Computed values

Cr$_4$NbTa [P6$_3$mc, No. 186] / optB88-vdW / density of states within about 0.4 eV of the Fermi energy: 1.048 states/eV per atom
InN$_5$Sc$_4$(100) [C2/m, No. 12], thickness t = 13.8 Å / r2SCAN+SOC (remark: doubtful: it includes the strain energy of another functional's geometry) / γ$_{surf}$: 3.51 J/m^2
rock salt silver chloride(001) [Fm$\bar{3}$m, No. 225], thickness t = 13.6 Å / PBE (remark: doubtful: it includes the strain energy of another functional's geometry) / γ$_{surf}$: 0.10 J/m^2
CoNi [R$\bar{3}$m, No. 166] / EAM (force field) / cell volume per atom: 11.0 A^3/atom
Mg3Ru2 [P4132] / PBE / unit-cell edge length a: 6.951 Å / crystallographic density D$_x$: 5.440 g/cc / mean distance to the closest neighbouring atom: 2.712 Å / minimum atomic pair distance r$_{min}$: 2.553 Å [expt.: a = 6.935 Å (293 K, diffraction)]
Ba$_2$O$_6$TaTi [P4/mmm, No. 123], neutral native Ta interstitial, simulation box of 30 atoms / PBE / density of states within about 0.4 eV of the Fermi energy: 0.289 states/eV per atom
Ge$_3$Si(11$\bar{2}$0) [R3m, No. 160], 10.0 Å film with H-terminated surfaces / HSE06@PBE / E$_{vac}$ − E$_{CBM}$: 3.30 eV
gallium nitride, neutral N-site vacancy, +2% biaxial strain in the (0001) plane, 36-atom supercell / HSE06 / calculated largest E$_g$ near the Fermi energy: 2.774 eV / calculated gap between the highest occupied and lowest unoccupied levels: 0.000 eV [expt.: undoped GaN (wurtzite, P63mc): band gap 3.42 eV]
Al$_2$AsSb [P3m1, No. 156], neutral As-site vacancy (site 3 of 3), simulation box of 48 atoms / r2SCAN / calculated gap between the highest occupied and lowest unoccupied levels: 0.000 eV
Al4GeO8 [C2/m] / rigid-ion Morse (force field) / lowest ω$_{opt}$(Γ) (< 0 if imaginary): 175.6 cm-1
AgCu$_2$Pt [Pmm2, No. 25] / WC (remark: doubtful: it includes the strain energy of another functional's geometry) / formation enthalpy: 0.02 eV atom⁻¹
C$_3$Si$_5$ [P$\bar{4}$3m, No. 215], neutral native C interstitial, 32-atom supercell, C-rich conditions / PBE+D3 (remark: doubtful: it includes the strain energy of another functional's geometry) / formation energy E$_f$: 1.84 eV
PtS$_2$Se$_2$Zr [Pm, No. 6], ultrathin sheet, thickness 1 layer / rev-vdW-DF2 (remark: doubtful) / E$_{vac}$ − E$_{CBM}$: 5.42 eV
AlGaN2, sheet / PBE / E$_{vac}$ − E$_{VBM}$: 5.30 eV
Li$_2$Si$_3$Zn(11$\bar{2}$0) [P3m1, No. 156], thickness t = 4.1 Å / SevenNet-l3i5 (machine-learned potential) / γ$_{surf}$: 0.59 J/m^2
NbP$_2$Ta [Imm2, No. 44], Ge-on-P substitution (next to 4 Nb and 2 Ta), substitution level 1/18 / PBE / unit-cell edge length a: 3.335 Å / cell parameter along the b axis: 3.368 Å / cell length c: 11.43 Å / average distance from the dopant site to its 6 nearest neighbors: 2.601 Å / relative change in mean atomic volume: 0.591 %